TiZrSnSiO8 (space group P-1) / GW (G0W0 from PBEsol) / calculated band gap 3.4 eV
tetragonal gallium aluminum nitride (Ga4AlN5) (space group No. 82), (100) face, 14.1 Å thick / DFT (PBEsol) / calculated band gap 0.2 eV [measured: Al0.2Ga0.8N (alloy, wurtzite, P63mc): band gap 3.88 eV (film, 295 K, optical transmission)]
monoclinic hafnium sulfide (HfS3) (space group No. 11), two-dimensional crystal, 1 monolayer / HSE06@PBE / calculated band gap 2.0 eV [measured: bulk HfS3 (ZrSe3 type, P21/m): optical gap 2.8 eV (optical absorption)]
orthorhombic hafnium zirconium niobium nitride (HfZrNbN3) (space group No. 44), (010) face, 9.0 Å thick / DFT-LDA / calculated band gap 0.0 eV
ZnSiN2 (space group R3m), (11-20) surface, 6.2 Å film / HSE06@PBE / calculated band gap 2.7 eV
orthorhombic MnCoSi (space group No. 62), (100) face, 8.6 Å thick / DFT-LDA / calculated band gap 0.0 eV
rhombohedral intermetallic AuAg (space group No. 166), (11-20) face, 7.2 Å thick / DFT (PBEsol) / calculated band gap 0.0 eV
monoclinic ZrO2, (001) face, 10.3 Å thick / HSE06@PBE / calculated band gap 5.5 eV [measured: bulk ZrO2 (P21/c): band gap 5.5 eV]
rhombohedral Zn3S2Te (space group No. 146) / PBE+D2 / calculated band gap 1.1 eV
monoclinic Ga3AlP2As2 (space group No. 8), (010) face, 9.8 Å thick / revPBE / calculated band gap 0.9 eV
monoclinic indium gallium aluminum nitride (InGaAlN3) (space group No. 4), (100) face, 9.8 Å thick / HSE06@PBE / calculated band gap 2.6 eV
trigonal Zn2SSe (space group No. 156), (11-20) face, 9.9 Å thick / DFT (PBE) / calculated band gap 2.1 eV